Computed values

At the r2SCAN+SOC level, a (110) slab of chalcopyrite BeGeN₂ (4.4 Å thin film) (remark: doubtful: it includes the strain energy of another functional's geometry) shows a specific surface energy of 2.43 J/m^2.
According to DFT-PBEsol, Cr_V in AlB2-type vanadium diboride (P6/mmm) (site fraction 1/8) has a density of states N(E) averaged over approximately EF ± 0.4 eV of 0.403 states/eV per atom.
At the GAM level, Cu2SiO3 (Cmc21) shows a CBM effective mass of 0.71 mₑ.
At the DFT-PBEsol level, CaFeNiSi2 (I-4m2) shows a single-crystal elastic constant C33 of 189.0 GPa, a single-crystal elastic constant C44 of 89.77 GPa, a Poisson's ratio (Hill) of 0.224, a longitudinal sound velocity vl (polycrystalline) of 6.985 km/s, a polycrystalline transverse sound velocity of 4.166 km/s and an elastic Debye temperature θD of 560.4 K.
According to DFT-r2SCAN, a (001) film of Ba₃Pd₃Cu (film thickness ~15 Å, plane indexed on the ordered lattice, Rh replacing the outermost Pd atoms) has a density of states N(E) averaged over approximately EF ± 0.2 eV of 0.490 states/eV per atom.
According to rVV10, a sheet of α-zirconium(II) iodide (P2₁/m) (N = 2 layers) has a CBM effective mass of 0.67 mₑ.
At the HISS level, Se_Br in a sheet of LaBrI₂ (site fraction 1/8) (remark: doubtful) shows a calculated width of the largest electronic gap close to EF of 2.129 eV.
At the DFT-HSE06 level, a (110) slab of WPd₃Cu₂ (P4/mmm) (7.8 Å thin film) (remark: doubtful) shows a density of states N(E) averaged over approximately EF ± 0.2 eV of 0.490 states/eV per atom.
At the DFT (LDA) level, a neutral Si vacancy (site 3 of 11) in Ge3Si11 (Cm) (28-atom cell) shows a calculated HOMO-LUMO gap of 0.000 eV.
At the DFT-HSE06 level, Cu_Sn× in PdCuSn₄ (Fmmm) (24 atoms per supercell) shows a density of states N(E) averaged over approximately EF ± 0.4 eV of 0.348 states/eV per atom.
At the DFT-r2SCAN level, a (10-10) slab of Hf₂Ni₄ZnIn (P-3m1) (7.2 Å thin film) shows a workfunction of 4.00 eV.
At the DFT-r2SCAN level, a (010) slab of double perovskite Sr₂CeIrO₆ (8.8 Å thin film) shows a specific surface energy of 1.22 J/m^2.
According to TM, Mn (elemental manganese) (P6₃/mmc) has a density of states N(E) averaged over approximately EF ± 0.4 eV of 1.368 states/eV per atom.
According to PET-MAD-S 1.6 (machine-learned potential), the (111) surface of L12 ZrPt3 (Pm-3m) (4.6 Å film) has a specific surface energy of 1.79 J/m^2.
According to DD-PBE0, Sb_In in delafossite silver indium oxide (R-3m) (with 25% antimony) has a calculated width of the largest electronic gap close to EF of 1.935 eV and a calculated HOMO-LUMO gap of 1.935 eV. Measurements on undoped AgInO2 (3-layer polytype, R-3m) find a band gap of 2.1 eV (powder, diffuse reflectance).
According to DFT-r2SCAN, Mn₂FeB₂ (P4/mbm) has a cell parameter a of 5.484 Å and a unit-cell edge length c of 2.969 Å.
At the DFT-HSE06 level, Hg substituting for Cd in Sr2CdO3 (Imm2) (1 in 5) shows a calculated width of the largest electronic gap close to EF of 2.643 eV and a calculated HOMO-LUMO gap of 2.643 eV.
At the BEEF-vdW level, a (11-20) slab of CuGeAsSe (R3m) (7.9 Å thin film) (remark: doubtful: it includes the strain energy of another functional's geometry) shows a specific surface energy of 0.47 J/m^2.
At the DFT-HSE06 level, a (100) slab of Ti₃Ru (Immm) (9.2 Å thin film) (remark: doubtful: it includes the strain energy of another functional's geometry) shows a specific surface energy of 2.55 J/m^2.
According to DFT-r2SCAN, a (101) slab of Au₂Zn₂In (I4/mmm) (10.7 Å thin film) has a density of states N(E) averaged over approximately EF ± 0.2 eV of 0.279 states/eV per atom.
At the HSE06+D3(BJ) level, a sheet of Hf₃S₂SeTe₃ (R3) (N = 4 layers) (remark: doubtful: the run may have ended in a false, metastable or unconverged electronic or spin state) shows a calculated electronic band gap of 0.21 eV.
According to DFT-HSE06, a neutral Mg-on-Ge antisite in SrMgZn2Ge2 (P-3m1) (24-atom cell) has a density of states N(E) averaged over approximately EF ± 0.4 eV of 0.217 states/eV per atom.
According to DFT-r2SCAN, a (10-10) slab of SrCa₂MgAu₄ (R-3m) (5.7 Å thin film) (remark: doubtful) has a density of states N(E) averaged over approximately EF ± 0.2 eV of 0.599 states/eV per atom.
According to MVS, the (101) surface of Sc3Au2Cu (P4/mmm) (12.6 Å film) has a workfunction of 3.37 eV.